First-principles data

* Zr2FeCu3 (space group R-3m, #166), keeping the Zr2FePt3 lattice: optB86b-vdW magnetic moment per atom 0.05 μB per atom
* GaAl2P3 (space group I-4m2, #119): LDA (VWN) calculated E_gap 1.45 eV
* Fe3Co2Pd (space group P4/mmm, #123): PBEsol theoretical density 9.239 g/cm^3, mean nearest-neighbour distance 2.454 Å, cell length a 2.720 Å, unit-cell parameter c 9.517 Å, mean Pd-site bond distance (CN = 14) 2.767 Å
* Li2NbPO6 (space group R3, #146): PBE bulk modulus 91 GPa
* AsGa3N4 (space group P3m1, #156): r2SCAN volume per atom 12.5 Å^3/atom
* rock-salt GaN (space group Fm-3m), -3% biaxial strain in the (001) plane: GFN1-xTB (tight binding) (remark: without LO-TO splitting) highest-frequency Γ mode without LO–TO splitting 207 cm^-1; vs measured: unstrained GaN (F-43m): highest zone-centre phonon = 552 cm⁻¹
* ordered CsGeCl1.5Br1.5 (space group Cm, #8), (001)-plane biaxial strain: +2.4%: PBEsol average electron effective mass 0.12 m_e
* Ag3In (space group P-3m1, #164): LDA volume per atom 17.6 Å^3/atom; vs measured: Ag3In (Pm-3m): volume = 17.79 Å³/atom (diffraction)
* ordered InTe0.5Se0.5 (space group P63mc, #186): r2SCAN+D3(BJ) min. optical phonon freq. at Γ (imag. as negative) 16.15 cm^-1
* Li2CrF6 (space group P42/mnm, #136), +0.5% strain applied along the [001] axis: PET-OMat-S (machine-learned potential) volume per atom 10.9 Å^3/atom; vs measured: unstrained Li2CrF6 (P21/c): volume = 10.38 Å³/atom (diffraction)
* ordered Y3Sc0.5Al0.5N4 (space group C2/m, #12): SevenNet-0 (machine-learned potential) min. optical phonon freq. at Γ (imag. as negative) 27.45 cm^-1
* Sc2GeSb2S7 (space group P-3m1): rev-vdW-DF2 ΔHf -1.03 eV atom⁻¹